Compound	Space group	Case	Functional	Remark	Result	experimental value
LaScF6	Fm-3m	-	GGA-PBEsol	-	lowest optical phonon at the zone centre (negative if imaginary) 27.63 cm⁻¹; mean electronic relative permittivity 2.118; long-wavelength refractive index (mean over directions) 1.455; birefringence (extraordinary less ordinary index) 0.000	-
Co5Al4Ge	P4/mmm	-	GGA-PBEsol	-	lowest optical phonon at the zone centre (negative if imaginary) 91.26 cm⁻¹	-
Ru5Ni	P-6m2	-	GGA-PBEsol	-	lowest optical phonon at the zone centre (negative if imaginary) 83.78 cm⁻¹; resistivity from phonons at 300 K (in the basal plane) 9.385 μΩ cm; resistivity from phonons at 300 K (along c) 13.57 μΩ cm; electron-phonon coupling constant λ 0.428; electrons' mean free path at 300 K 6.023 nm	-
CoBiS	Pmn21	+2.25% (010) biaxial strain, out-of-plane dimension fixed	SevenNet-l3i5 (machine-learned potential)	-	lowest optical phonon at the zone centre (negative if imaginary) 58.47 cm⁻¹	-
Ti2CuAl	Pmmm	-	EAM (force field)	doubtful: it relaxed to a cell whose proportions differ from the given one's by over 8%	lowest optical phonon at the zone centre (negative if imaginary) 106.2 cm⁻¹	-
AsSeCl	P3m1	under biaxial strain of -1.5% in the (0001) plane	r2SCAN+D3(BJ)	-	lowest optical phonon at the zone centre (negative if imaginary) 100.5 cm⁻¹	-
Pd3In	Pm-3m	-0.75% biaxial strain in the (111) plane	r²SCAN	-	lowest optical phonon at the zone centre (negative if imaginary) 119.8 cm⁻¹	-
Nb3Mo3AgAl	R3	-	MACE-MPA-0 (machine-learned potential)	-	lowest optical phonon at the zone centre (negative if imaginary) 91.39 cm⁻¹	-
TaVSiC3	P3m1	-	r²SCAN	-	lowest optical phonon at the zone centre (negative if imaginary) 98.16 cm⁻¹	-
AlSnSe3	P-31m	fixed InSnSe3 cell	rVV10	-	lowest optical phonon at the zone centre (negative if imaginary) 32.67 cm⁻¹	-
LaNaOSe	P4/nmm	-	SevenNet-l3i5 (machine-learned potential)	-	lowest optical phonon at the zone centre (negative if imaginary) 52.76 cm⁻¹	-
hafnium oxide (HfO2)	C2/m	-	HSE	-	lowest optical phonon at the zone centre (negative if imaginary) 126.3 cm⁻¹	-
Zr4AuInN2	P-6m2	-	GGA-PBEsol	-	lowest optical phonon at the zone centre (negative if imaginary) 57.42 cm⁻¹; resistivity from phonons at 300 K (in the basal plane) 42.17 μΩ cm; resistivity from phonons at 300 K (along c) 102.7 μΩ cm; electron-phonon coupling constant λ 0.538; electrons' mean free path at 300 K 3.982 nm	-
VWRhAg	Pmmm	-	GGA-PBEsol	-	lowest optical phonon at the zone centre (negative if imaginary) 93.35 cm⁻¹	-
V5Fe	Cmmm	-	MACE-MPA-0 (machine-learned potential)	-	lowest optical phonon at the zone centre (negative if imaginary) 202.7 cm⁻¹	-
InHBr2	P63/mmc	-	rVV10	-	lowest optical phonon at the zone centre (negative if imaginary) 13.85 cm⁻¹	-
TaVPd2Si4	P4/mmm	-	HSE	-	lowest optical phonon at the zone centre (negative if imaginary) -45.58 cm⁻¹	-
KNa2Au3SbP	R3m	+0.8% biaxial strain in the (0001) plane	PET-OMat-S (machine-learned potential)	-	lowest optical phonon at the zone centre (negative if imaginary) 33.66 cm⁻¹	-
ReSSe	C2/m	-	optPBE-vdW	-	lowest optical phonon at the zone centre (negative if imaginary) -225.2 cm⁻¹	-
Ga2Al3P2N3	R3m	-	GGA-PBEsol	-	lowest optical phonon at the zone centre (negative if imaginary) 63.99 cm⁻¹	-
V2SiO5	I41/amd	uniaxial [001] strain of -3%	r²SCAN	-	lowest optical phonon at the zone centre (negative if imaginary) 63.01 cm⁻¹	-
Mg5ZnS2Te4	P3m1	-	GGA-PBEsol	-	lowest optical phonon at the zone centre (negative if imaginary) 21.97 cm⁻¹	-
VPtGa	P63/mmc	-	r²SCAN	not the ground state; doubtful	lowest optical phonon at the zone centre (negative if imaginary) 75.28 cm⁻¹	-
Ag3Pd	Pm-3m	fixed Ag3Cu cell	vdW-DF3-opt1	-	lowest optical phonon at the zone centre (negative if imaginary) 135.4 cm⁻¹	-
mazorite (Ba3P2O8)	-	sheared by +6.75% between the [1-100] and [11-20] axes	r²SCAN	-	lowest optical phonon at the zone centre (negative if imaginary) 61.00 cm⁻¹; mean electronic relative permittivity 3.110; long-wavelength refractive index (mean over directions) 1.763	unstrained Ba3P2O8 (R-3m): refractive index 1.645 (at 589 nm, greatest principal value)
CaYPS	R3m	-	GGA-PBEsol	-	lowest optical phonon at the zone centre (negative if imaginary) 147.3 cm⁻¹; mean lattice thermal conductivity at 300 K 10.74 W/(m K); lattice thermal conductivity across the c axis at 300 K 12.25 W/(m K); lattice thermal conductivity along the c axis at 300 K 7.709 W/(m K); mean lattice thermal conductivity at 300 K with a single isotope of each element 11.07 W/(m K)	-
Sn3S4Se2	C2/m	-	r2SCAN+D3(BJ)	-	lowest optical phonon at the zone centre (negative if imaginary) 52.23 cm⁻¹	-
LaCuGe2Si	I4mm	-	MACE-MPA-0 (machine-learned potential)	-	lowest optical phonon at the zone centre (negative if imaginary) 81.59 cm⁻¹	-
ZnIn4P4S	R3m	-	GGA-PBEsol	-	lowest optical phonon at the zone centre (negative if imaginary) 37.51 cm⁻¹	-
paratellurite (tellurium dioxide)	-	under biaxial strain of -1% in the (110) plane	r²SCAN	-	lowest optical phonon at the zone centre (negative if imaginary) 59.01 cm⁻¹; mean electronic relative permittivity 5.106; long-wavelength refractive index (mean over directions) 2.260	unstrained TeO2 (P41212): refractive index 2.35; unstrained TeO2 (alpha, tetragonal paratellurite, P41212): electronic permittivity 5.38 (single crystal, along c, 300 K, FT-IR reflectance)
ordered Mg0.5Cd0.5SiP2	I-4	-	LDA	-	lowest optical phonon at the zone centre (negative if imaginary) 82.39 cm⁻¹	-
YRuCu	Imma	under biaxial strain of -1% in the (001) plane	r²SCAN	-	lowest optical phonon at the zone centre (negative if imaginary) 119.2 cm⁻¹	-